Simulation summary

PBEsol run on ScInSi2O7 (C2), +1% biaxial strain in the (001) plane finished: energy relative to the unstrained structure = 1.417 meV per atom, mean in-plane stress σ∥ (positive = tensile) = 2.132 GPa
LDA run on Sc2InGaO6 (Cm) finished: calculated direct gap Eg,dir = 2.793 eV
RPBE run on RbRe2O6 (Fd-3m) finished: net spin moment = 0.24 μB per atom
RPBE run on zirconium(IV) sulfide (Fm-3m) (remark: doubtful) finished: N(E) within ~0.2 eV of EF = 0.097 states/eV per atom
MACE-MPA-0 (machine-learned potential) run on CuSbS2O8 (Pm) finished: bulk modulus K = 33 GPa
PET-MAD-S 1.6 (machine-learned potential) run on PbZnSe2 (I4/mcm) finished: average volume per atom = 23.7 A^3/atom
PBEsol run on SrBaTi2O6 (Pmm2) finished: mass density = 5.641 g cm⁻³, avg. NN distance rNN = 2.074 Å, cell parameter a = 3.928 Å, lattice parameter b = 7.851 Å, unit cell dimension c = 3.978 Å, average Ti-site bond length (6 nearest neighbors) = 1.974 Å
LDA run on carbon (Fd-3m), ε_[001] = -1%, uniaxial (remark: without LO-TO splitting) finished: maximum zone-center phonon frequency (no LO-TO splitting) = 1340 cm^-1; vs experiment: unstrained C (diamond, Fd-3m): highest zone-centre phonon = 1332 cm⁻¹ (single crystal, Raman)
PBEsol run on ScPb3B3 (R3m) finished: calculated VBM–CBM gap = 0.00 eV
vdW-DF-cx run on ordered Sn0.25Ge0.75 (P3m1) finished: N(E) within ~0.2 eV of EF = 0.069 states/eV per atom
PBEsol run on Ga4NPSb2 (R3m), at a pressure of 1 GPa finished: average volume per atom = 21.5 A^3/atom
SevenNet-l3i5 (machine-learned potential) run on trigonal tellurium, ε_[1-100] = +1.6%, uniaxial finished: energy relative to the unstrained structure = 0.189 meV per atom, tension-positive uniaxial stress = 0.104 GPa
MACE-MPA-0+D3(BJ) (machine-learned potential) run on cubic perovskite YAlO3 (Pm-3m) finished: lowest zone-center optical phonon frequency (negative if imaginary) = 54.46 cm^-1
PBE run on RbInZr2O6 (I-42m) finished: direction-averaged hole mass mh (harmonic mean) = 1.457 m_0
PBE run on ordered AlAs0.75Sb0.25 (Pmm2) finished: lowest zone-center optical phonon frequency (negative if imaginary) = 67.74 cm^-1
GFN1-xTB (tight binding) run on silver(I) iodide-IV (remark: doubtful: it relaxed to a cell whose proportions differ from the given one's by over 8%) finished: average volume per atom = 31.4 A^3/atom; vs experiment: AgI (P6mm): volume = 34.45 Å³/atom (diffraction)